DFT results

| compound | space group | system | experiment | method | remark | result |
|---|---|---|---|---|---|---|
| BaNi₂Co₂O₈ | P2/m, no. 10 | - | - | r2SCAN+U+rVV10 | - | shear modulus 47 GPa; Young's modulus 122 GPa |
| NaGd15Ti15PO48 | P1 | - | - | r2SCAN+U | - | formation energy -3.45 eV/atom |
| cubic Y₂O₃ | Ia-3, no. 206 | - | band gap 5.5 eV | DD-RSH-CAM with spin-orbit coupling | - | computed band gap 7.05 eV |
| LiMnPO4 | Cmcm | - | - | r2SCAN+U | - | formation energy -2.52 eV/atom |
| In3P3Se4S8 | C2 | (001) surface | - | HSE06, as a correction to r2SCAN+rVV10 | - | ionisation energy by HSE06 at the most stable face 6.99 eV; electron affinity by HSE06 4.06 eV |
| InTiMo₂O₆ | Amm2, no. 38 | - | - | DFT-r2SCAN | - | computed band gap 0.00 eV |
| Sc₅Zr₇Ni₈Cu₄Sn₁₂ | Cm, no. 8 | - | - | DFT-r2SCAN | - | mean energy of a set of vacancies 2.52 eV |
| Y₄PoTe₅ | Cm, no. 8 | - | - | r2SCAN+rVV10 | - | bulk modulus 36 GPa |
| HfNi₄Cd | F-43m, no. 216 | - | - | DFT-r2SCAN | - | density 11.07 g/cm³; energy above competing phases 6 meV/atom; cohesive energy 4.68 eV/atom; states at Fermi level 0.70 per eV per atom |
| NiHf3S6 | R3 | - | - | DFT-r2SCAN | - | density 6.54 g/cm³; energy above competing phases 3 meV/atom; cohesive energy 5.77 eV/atom |
| K2HgSnS4 | I-42m | compare: mixture | - | RPBE against the same mixture relaxed again | - | energy in RPBE above the mixture of its competing phases 15 meV per atom |
| chalcopyrite CuAlS₂ | I-42d, no. 122 | - | band gap 3.5 eV (optical absorption and thermoreflectance) | DFT-HSE06 | - | computed least direct gap 3.14 eV |
| MnNiRh₂Ga₂ (100) | Immm, no. 71 | slab: large | - | RPBE | relaxed again to a c axis 7% longer than its try's | adsorption energy of O by RPBE -0.38 eV |
| ZrVGe | I4/mmm, no. 139 | - | - | DFT-r2SCAN | - | formation energy -0.76 eV/atom |
| CdSn₃O₇ | P-1, no. 2 | - | - | DFT-r2SCAN | - | density 6.98 g/cm³; energy above competing phases 62 meV/atom; cohesive energy 4.50 eV/atom |
| gamma-MoC | P-6m2, no. 187 | interstitial H atom | - | DFT-r2SCAN | - | binding energy of one added H atom -0.55 eV; volume that one added H atom takes up 2.5 Å³; change of the cell's net moment with one H atom added 0.00 μB |
| BaSr₂Ti₂O₇ | I4/mmm, no. 139 | - | - | DFT-r2SCAN | - | magnetic moment 0.00 μB/atom |
| TeS | P3221 | - | - | HSE06+D3 | - | magnetic moment 0.00 μB/atom |
| PbSi2O5 | Pnma | - | - | DFT-r2SCAN | - | shear modulus 22 GPa; Young's modulus 54 GPa |
| Mg₂Sc₂O₅ | Pbam, no. 55 | - | - | DFT-r2SCAN | - | formation energy -3.36 eV/atom |
| Ta9O21(AsO4) | I-4 | - | - | DFT-r2SCAN | - | bulk modulus 190 GPa |
| Ba₂NiPt₂ | P-3m1, no. 164 | - | - | DFT-r2SCAN | - | formation energy -0.49 eV/atom |
| LaPa3N4 | Cmmm | - | - | DFT-r2SCAN | - | bulk modulus 200 GPa |
| Nd3Cu3Sb4 | R-3m | - | - | r2SCAN+rVV10 | - | density 7.56 g/cm³; energy above competing phases 85 meV/atom; states at Fermi level 0.11 per eV per atom |
| ReBr₃ | P2₁/m, no. 11 | - | - | r2SCAN+rVV10 | - | volume 29.5 Å³/atom |
| Sc₂GeO₅ (012) | P-1, no. 2 | - | - | DFT-r2SCAN | - | surface energy 1.29 J/m2 |
| ScNi4Si | Cmmm | (131) surface, no spin | - | DFT-r2SCAN | - | work function 4.44 eV |
| OsAs₄ | P2₁/c, no. 14 | - | - | r2SCAN+rVV10 | - | formation energy -0.09 eV/atom |
| LiV2O4 | Fd-3m | - | - | DFT-r2SCAN | - | shear modulus 68 GPa; Young's modulus 178 GPa |
| Li₂SrB₁₃ | Cmmm, no. 65 | - | - | DFT-r2SCAN | - | formation energy -0.32 eV/atom |
| GdCu₁₁AlNb₃O₁₆ (01-1) | P1, no. 1 | - | - | DFT-r2SCAN | may be polar | surface energy 0.64 J/m2 |
| Ni₁₃Ir₂O₁₆ | R-3m, no. 166 | - | - | r2SCAN+U | - | formation energy -1.09 eV/atom |